Simulation summary

crystal & symmetry & case & experimental value & theory & result \\
\hline
SnBiSbTe4 & - & nanosheet & - & rVV10 & lattice constant a 4.439 Å; mean distance to the nearest neighbour 3.131 Å; height between the outermost atoms 11.38 Å \\
HfSeTe & - & nanosheet, parallel bilayer, Te-on-Hf stacking & - & PBE+D3(BJ) & lattice constant a 3.806 Å; mean distance to the nearest neighbour 2.735 Å; height between the outermost atoms 9.934 Å; spacing of the two layers' centres 6.561 Å \\
MoNi3 & Pmmn & - & a = 4.228, b = 5.064, c = 4.448 Å (diffraction, on the paper's own axes) & PBEsol & lattice constant a 4.179 Å; lattice constant b 4.964 Å; lattice constant c 4.405 Å; density 9.886 g/cm³; mean distance to the nearest neighbour 2.475 Å; mean distance from Mo to its 12 nearest neighbours 2.532 Å \\
SnPtSe4 & C2/m & - & - & rev-vdW-DF2 & lattice constant a 12.99 Å; lattice constant b 3.825 Å; lattice constant c 6.601 Å; density 7.316 g/cm³; mean distance to the nearest neighbour 2.574 Å; β of the conventional cell 119.3 ° \\
NiAuZn2 & P4/mmm, no. 123 & - & - & PBE & lattice constant a 3.862 Å; lattice constant c 3.790 Å; density 11.35 g/cm³; mean distance to the nearest neighbour 2.705 Å; mean distance from Zn to its 12 nearest neighbours 2.714 Å \\
GaSe (gallium selenide) & - & nanosheet, bilayer, 180° twist, Se above a hollow site & - & PBE+D3(BJ) & lattice constant a 3.773 Å; mean distance to the nearest neighbour 2.462 Å; height between the outermost atoms 12.72 Å; spacing of the two layers' centres 7.910 Å \\
NbSiC2 & P63mc, no. 186 & - & - & PBEsol & lattice constant a 3.184 Å; lattice constant c 11.06 Å; density 4.958 g/cm³; mean distance to the nearest neighbour 1.953 Å; mean distance from Nb to its 4 nearest neighbours 2.072 Å \\
NbSe2 (niobium diselenide) & - & nanosheet, 2L, θ = 180°, Se atop Nb & - & PBE+D3(BJ) & lattice constant a 3.423 Å; mean distance to the nearest neighbour 2.594 Å; height between the outermost atoms 9.705 Å; spacing of the two layers' centres 6.334 Å \\
SnZnSe2 & - & nanosheet, parallel-stacked bilayer, Se on top of Se & - & PBE+D3(BJ) & lattice constant a 3.991 Å; mean distance to the nearest neighbour 2.562 Å; height between the outermost atoms 13.42 Å; spacing of the two layers' centres 8.526 Å \\
SnSe2 & - & sheet & - & PBE+D3(BJ) & lattice constant a 3.825 Å; mean distance to the nearest neighbour 2.728 Å; height between the outermost atoms 3.203 Å \\
CdBr2 (cadmium bromide) & - & nanosheet, bilayer, one layer rotated by 180°, Br directly above Br & - & rev-vdW-DF2 & lattice constant a 3.997 Å; mean distance to the nearest neighbour 2.800 Å; height between the outermost atoms 10.18 Å; spacing of the two layers' centres 7.010 Å \\
Sc2GaN3 & Immm & - & - & PBE & lattice constant a 3.143 Å; lattice constant b 4.515 Å; lattice constant c 9.324 Å; density 5.061 g/cm³; mean distance to the nearest neighbour 2.193 Å; mean distance from Ga to its 6 nearest neighbours 2.207 Å \\